Calculated properties

Formula	Symmetry	System	experimental value	Functional	Formation energy [eV/atom]
Cd1 S2 Y4	Cmcm, #63	-	-	DFT-r2SCAN	-1.44
Al1 Ni3 Sc3	Cmcm, #63	-	-	DFT-r2SCAN	-0.53
Ca3 N5 Na1 Si2	C2/c, #15	-	-	DFT-r2SCAN	-1.26
BaAu2S2	I41/amd	-	-	DFT-r2SCAN	-1.10
face-centered cubic osmium	-	-	-	DFT-r2SCAN	0.16
Ag1 Ca1	Cmcm, #63	-	formation enthalpy -56 kJ/mol (alpha-TlI type, solution calorimetry)	optB86b-vdW	-0.35
inverse perovskite Nd3PbN	-	ISPIN = 1	-	DFT-r2SCAN	-1.04
S4 Y5 Zn1	I4/m, #87	-	-	DFT-r2SCAN	-1.91